Calculated properties

Within PBEsol, Al2NP in P3m1, No. 156 (remark: without LO-TO splitting) is found to have a top zone-centre optical mode of 646 cm^-1.
Pb2LaNbO6 in Pmm2, No. 25 was studied in vdW-DF-cx (remark: doubtful), where its directional harmonic mean hole mass ⟨1/mh*⟩⁻¹ equals 1.289 m_e.
SrPbTi2O6 in Amm2, No. 38 was studied in PBEsol, where its length of lattice vector a equals 3.893 Å, its cell parameter along the b axis equals 7.776 Å, its c-axis lattice parameter equals 8.023 Å, its density equals 6.653 g/cc, its mean nearest-neighbour (NN) spacing equals 2.025 Å and its smallest first-neighbour distance of lead equals 2.500 Å.
As measured, unstrained NiS (hexagonal NiAs-type, low-temperature phase, P63/mmc) has a band gap of 0.15 eV (single crystal, optical reflectivity). NiS in Fm-3m (-0.5% biaxial strain in the (001) plane) was studied in BLYP, where its calculated bandgap energy equals 0.00 eV.